Computed values

When CdNiC2O6 in R-3 (+2% biaxial strain in the (0001) plane) is calculated with LDA, the maximum atom-resolved spin moment is 1.563 μ_B. We ran HSE on Ge2NiF6 in P-3 and found that its maximum atom-resolved spin moment is 1.806 μ_B. We ran HSE on Mn2CoAl in F-43m (+1.5% biaxial strain in the (110) plane) (remark: doubtful: the run may have ended in a false, metastable or unconverged electronic or spin state) and found that its maximum atom-resolved spin moment is 3.781 μ_B. We ran HSE06+D3(BJ) on CuCl3 in C2/m (-3.6% uniaxial strain along [001]) and found that its maximum atom-resolved spin moment is 0.774 μ_B. When VCl2 in C2/m is calculated with LDA (VWN), the maximum atom-resolved spin moment is 2.405 μ_B. When CuMoO4-III is calculated with HSE (remark: not the ground state), the maximum atom-resolved spin moment is 0.769 μ_B. We ran PBEsol+SOC on wurtzite-stannite MnCu2SiS4 and found that its maximum atom-resolved spin moment is 4.205 μ_B and its maximum absolute m_orb over all atomic sites is 0.004 μ_B. In experiments on it, the ordered moment is 4.1 μB (for Mn, 2 K, neutron powder diffraction). We ran r²SCAN on FeGa2S4 in P-42m (on the lattice of FeGa2Se4) and found that its maximum atom-resolved spin moment is 3.476 μ_B.